Computed values

Task: estimate the r2SCAN meta-GGA result for Na2SiO3 in #36 (remark: doubtful).
Answer: harmonic average of the effective mass of holes over crystal directions 3.304 m0

Q: What does DFT (PBE) give for ordered InP0.5Sb0.5 in #115?
A: The lattice parameter a is 5.538 Å, the c lattice constant is 3.245 Å, the density ρ is 6.380 g/cm³ and the average nearest-neighbor distance is 2.855 Å.

Task: estimate the DFT (PBEsol) result for a nanosheet of ordered W0.5Mo0.5Se2 (in-plane uniaxial ε = +0.75%, ⊥ shortest lattice translation).
Answer: lattice parameter a 3.267 Å, unit-cell parameter b 5.710 Å, average nearest-neighbor distance 2.521 Å, distance between the outermost atomic planes 3.333 Å, minimum first-shell coordination distance d_min of Se 2.519 Å and distance from selenium to the furthest atom in its first coordination sphere 2.529 Å

Q: What does DFT-LDA give for FeTaS4 in #187?
A: The magnetization M is 0.22 μ_B/atom.

Task: estimate the EAM (force field) result for Zr6CoAl2 in P-62m (+1.5% uniaxial strain along [11-20]) (remark: doubtful: it relaxed to a cell whose proportions differ from the given one's by over 8%).
Answer: volume per atom 20.6 Å3/atom

Task: estimate the DFT (PBEsol) result for ordered Sn0.25Si0.25Ge0.5 in #160 (under uniaxial strain of -2.4% in the [0001] direction).
Answer: density of states within about 0.2 eV of the Fermi energy 0.068 states/eV per atom, strain energy per atom 5.345 meV/atom and uniaxial stress (+ tensile, − compressive) -2.967 GPa

Task: estimate the SCAN result for VN in #186 (+0.5% (0001) biaxial strain).
Answer: volume per atom 10.6 Å3/atom
Experimentally, unstrained VN (Fm-3m) has a volume of 8.82 Å³/atom (293 K, diffraction).

Task: estimate the r2SCAN meta-GGA result for SnZnSi2O6 in #15 (+2.25% equibiaxial strain in (100), other strain components zero).
Answer: average nearest-neighbor distance 1.717 Å, minimum first-shell coordination distance d_min of Si 1.617 Å and distance from silicon to the furthest atom in its first coordination sphere 1.653 Å